Simulation summary

Pb1 Si7 (space group Pm) / PET-OMAD-S (machine-learned potential) / bulk modulus 74 GPa
O8 Sc1 Si2 Ta1 (space group I-4) / MACE-MPA-0 (machine-learned potential) / bulk modulus 213 GPa
Ba3 Hf2 O9 Zr1 (space group P4/mmm) / DFT (PBEsol) / bulk modulus 167 GPa
N2 Nb1 Ti1 (space group Fd-3m) / DFT (PBE) / bulk modulus 293 GPa
hafnium germanate (space group C2/m) / DFT (PBEsol) / bulk modulus 150 GPa [measured: HfGeO4 (I41/a): bulk modulus 242 GPa]
Fe5Co3Mn2 (space group P4/mmm) / PET-OMat-S (machine-learned potential) / bulk modulus 182 GPa
ordered W0.5Mo0.5N (space group P3m1), ordering with P3m1 symmetry, 6% of pairs unlike / PET-OMat-S (machine-learned potential) / bulk modulus 363 GPa
Ge1 Ir1 Pd1 (space group P-62m) / SevenNet-l3i5 (machine-learned potential) / bulk modulus 179 GPa
B2 CoFe (space group Pm-3m) / MACE-MPA-0 (machine-learned potential) / bulk modulus 212 GPa [measured: bulk modulus 188 GPa (300 K)]
B2 ZnY / DFT (PBE) / bulk modulus 61 GPa [measured: bulk modulus 64.2 GPa (single crystal, from single-crystal elastic constants)]
Ga1 In2 Sb3 (space group Imm2) / DFT (PBEsol) / bulk modulus 45 GPa
rubidium tetrabromopalladate (space group P4/mmm) / PET-OMat-S (machine-learned potential) / bulk modulus 9 GPa